First-principles data

[PET-OMAD-S (machine-learned potential)] In2Al2NP3 in Pmm2, orthorhombic (remark: without LO-TO splitting): highest zone-center phonon frequency = 627 cm⁻¹
[PET-OMat-S (machine-learned potential)] Rb2YbCl4 in I4/mmm: elastic constant C44 = 5.19 GPa, Poisson's ratio (Hill average) = 0.357, longitudinal speed of sound in a polycrystal = 2.760 km/s, transverse speed of sound in a polycrystal = 1.301 km/s, elastic Debye temperature = 135.8 K
[PBEsol] Fr2Na3I2Br3 in C2/m, monoclinic: volume = 38.1 Å³ per atom
[r²SCAN] BeZn4SSe4 in R3m, rhombohedral (remark: without LO-TO splitting): highest zone-center phonon frequency = 527 cm⁻¹
[HSE06] Ba2Pb2P2O in I4/mmm, tetragonal: formation energy = -0.84 eV per atom
[r²SCAN] Y2Pd4AlGa3 in Amm2, orthorhombic: density = 7.623 g/cm³, mean distance to the nearest neighbour = 2.609 Å, lattice constant a = 5.972 Å, lattice constant b = 5.937 Å, lattice constant c = 10.32 Å, mean distance from the Pd site to its 4 nearest neighbours = 2.488 Å
[r²SCAN] KRb3Pt2H4 in P-4m2, tetragonal: lowest optical phonon at the zone centre (negative if imaginary) = 34.19 cm⁻¹, mean electronic relative permittivity = 3.220, long-wavelength refractive index (mean over directions) = 1.794, birefringence (extraordinary less ordinary index) = -0.018
[PBEsol] ZrTi2Ag3Zn3In3 in Cmm2, orthorhombic: formation energy = -0.16 eV per atom
[PBEsol] LaPdZnSi2 in I-4m2, tetragonal, using the LaPdZnGe2 cell parameters (remark: without LO-TO splitting): highest zone-center phonon frequency = 343 cm⁻¹
[r²SCAN] Hf2AlC MAX phase in P63/mmc: volume = 16.5 Å³ per atom
[PBEsol] La4Au3Li in P4/mmm, tetragonal: lowest optical phonon at the zone centre (negative if imaginary) = 28.24 cm⁻¹
[HSE06] Zn2As2O7 in C2/c, monoclinic: volume = 12.7 Å³ per atom
[AM05] LaSr4 in R-3m, rhombohedral: lowest optical phonon at the zone centre (negative if imaginary) = 67.74 cm⁻¹
[PBEsol] Ga2AlBSb4 in P3m1, trigonal: volume = 25.9 Å³ per atom
[r2SCAN+SOC] Y2LuAlS6 in R3: formation energy = -2.06 eV per atom
[HSE06] Y2NBr3 in C2/m, monoclinic: theoretical band gap = 2.96 eV
[r2SCAN+D4] θ-Al2O3 in C2/m, monoclinic: mean electronic relative permittivity = 3.001, long-wavelength refractive index (mean over directions) = 1.732 [expt.: Al2O3 (phase not stated): electronic permittivity 3.13 (square of refractive index), refractive index 1.7 (mean value over 0.22-4.5 um)]
[PBEsol] GaAl2P3 in C222, orthorhombic: lowest optical phonon at the zone centre (negative if imaginary) = 101.8 cm⁻¹, mean lattice thermal conductivity at 300 K = 33.42 W/(m K), mean lattice thermal conductivity at 300 K with a single isotope of each element = 34.00 W/(m K)
[HISS] Al2Sn2Se3S in Fmm2, orthorhombic, uniaxially strained by -4.5% along [010], zero transverse strain: density of states within about 0.2 eV of the Fermi level = 0.197 states/eV per atom, energy relative to the unstrained cell = 9.353 meV/atom, uniaxial stress, positive in tension = -2.946 GPa
[LDA] CaRhP in P6_3/mmc, hexagonal, using the CaAuP cell parameters: net magnetic moment = 0.00 μB per atom
[PBEsol] CuBS2 in I-42d, tetragonal: formation energy = -0.43 eV per atom
[MEAM (force field)] Cu3Au-type VPt3, -1% [111] uniaxial strain (remark: without LO-TO splitting): highest zone-center phonon frequency = 274 cm⁻¹
[r2SCAN+D3(BJ)-ATM] Au4Sn3GeAs4 in P1: volume = 23.9 Å³ per atom
[WC] Mg2RuH6 in Fm-3m: mean electron effective mass = 0.71 electron masses
[HSE03] IrCo2Al2Ga in I4/mmm (remark: doubtful): energy of mixing from IrCo2Al3 and IrCo2Ga3 in the P4/mmm structure = 12.29 meV/atom
[PET-MAD-S 1.6 (machine-learned potential)] NaKSeS in P3m1, trigonal: formation energy = -0.98 eV per atom
[SCAN+rVV10] ScCuOSe in P4/nmm, tetragonal: theoretical band gap = 1.55 eV
[HSE06] Zr2AgAl in I4/mmm, tetragonal (remark: doubtful: it includes the strain energy of another functional's geometry): formation energy = -0.23 eV per atom
[MEAM (force field)] Li in Im-3m, cubic, -2.4% [001] uniaxial strain: volume = 21.5 Å³ per atom [expt.: unstrained Li (Im-3m): volume 21.61 Å³/atom (293 K, diffraction)]
[optB88-vdW] chalcopyrite ZnSnSb2: theoretical band gap = 0.00 eV [expt.: band gap 0.4 eV (chalcopyrite)]
[r²SCAN] LaFeMnSi2 in I-4m2, tetragonal (remark: doubtful): lattice constant a = 4.149 Å, lattice constant c = 10.17 Å, density = 5.800 g/cm³, mean distance to the nearest neighbour = 2.577 Å
[mBJ] LiCuF2 in R-3m: theoretical band gap = 2.38 eV